{"formula": "Al3MoO6", "sg": "R3", "case": "neutral molybdenum monovacancy (VMo)", "xc": "r2SCAN+U", "total magnetic moment difference (cell with one vacancy minus perfect cell) [Bohr magnetons]": 4}
{"formula": "Li2SrAl2O2N2", "sg": "P42/m", "xc": "HSE06", "calculated minimum vertical gap between the valence and conduction bands [eV]": 5.00}
{"formula": "Sr4SiTeSe", "sg": "Pnma", "case": "(001) surface", "xc": "the study of adsorption in HSE06 (starting from r2SCAN+rVV10's structures)", "remark": "at this coverage", "HSE06 ΔE_ads(H) [eV]": -0.26}
{"formula": "YNi4B", "sg": "P6/mmm", "xc": "r2SCAN", "net spin moment [μB/atom]": 0.00}
{"formula": "Zr2FeH5", "sg": "P4/ncc", "xc": "r2SCAN", "net spin moment [μB/atom]": 0.00}
{"formula": "MgTi8O6", "sg": "P2/m", "case": "(11-3) slab", "xc": "r2SCAN", "workfunction [eV]": 3.55}
{"formula": "CaBe2N2", "sg": "I4/mcm", "case": "neutral N vacancy", "xc": "r2SCAN with the RPA's correction", "RPA-corrected E_f(V_N) [eV]": 4.76}
{"formula": "CsCu4P2", "sg": "R-3m", "xc": "r2SCAN", "net spin moment [μB/atom]": 0.00}
{"formula": "NaBeSb", "sg": "P63/mmc", "case": "(11-24) slab", "xc": "r2SCAN+rVV10", "surface energy per unit area [J m⁻²]": 0.72}
{"formula": "MnIrTe", "sg": "F-43m", "case": "(111) slab, slab: large", "xc": "RPBE", "oxygen adsorption energy calculated with the RPBE functional [eV]": 0.37}
{"formula": "SnGe6As", "sg": "P-3m1", "xc": "r2SCAN", "K0 [GPa]": 55}
{"formula": "K2ZnSe2", "sg": "Ibam", "case": "(130) slab", "xc": "r2SCAN", "surface energy per unit area [J m⁻²]": 0.26}
{"formula": "Ba2Ti5O7N2", "sg": "Fmm2", "xc": "r2SCAN", "volume [Å³/atom]": 12.2}
{"formula": "Hg3Zn3Se4S2", "sg": "I-42d", "xc": "DD-r2SCANH with spin-orbit coupling", "calculated band gap Eg [eV]": 1.24}
{"formula": "Sn3Ta7O20", "sg": "C2/c", "xc": "PBEsol", "shear modulus [GPa]": 59, "Young modulus [GPa]": 153}
{"formula": "Ba16GdSc15O40", "sg": "P1", "xc": "r2SCAN", "remark": "the magnetic order is undecided", "net spin moment [μB/atom]": 0.10}
{"formula": "Ba2FeCu3As4", "sg": "P42/mcm", "xc": "r2SCAN", "ρ [g/cm³]": 6.43, "decomposition energy (negative if stable) [meV atom⁻¹]": 6, "cohesion energy [eV per atom]": 3.84, "density of states at the Fermi level [per eV per atom]": 0.36}
{"formula": "Ni10Co5OsTe32", "sg": "C2/m", "xc": "r2SCAN", "net spin moment [μB/atom]": 0.00}
{"formula": "ordered CdTe0.8Se0.2", "sg": "I-4", "xc": "HSE06", "calculated minimum vertical gap between the valence and conduction bands [eV]": 1.18, "measured": "CdTe0.8Se0.2 (alloy, F-43m): band gap 1.43 eV (photoluminescence)"}
{"formula": "Ag4ZrSnS6", "sg": "P3", "xc": "r2SCAN", "ρ [g/cm³]": 5.33, "decomposition energy (negative if stable) [meV atom⁻¹]": 20, "cohesion energy [eV per atom]": 3.81}
{"formula": "Rb3La2AuS4", "sg": "P21/m", "xc": "r2SCAN", "volume [Å³/atom]": 32.6}
{"formula": "Sr2Ca3V3O13", "sg": "P21/m", "xc": "r2SCAN+U", "net spin moment [μB/atom]": 0.00}
{"formula": "HgZnGa2As2Se2", "sg": "Pm", "xc": "r2SCAN+rVV10", "volume [Å³/atom]": 23.9}
{"formula": "Ti2Ta2C2Sb", "sg": "P63/mmc", "xc": "r2SCAN", "ρ [g/cm³]": 10.01, "decomposition energy (negative if stable) [meV atom⁻¹]": 46, "cohesion energy [eV per atom]": 6.88, "density of states at the Fermi level [per eV per atom]": 0.36}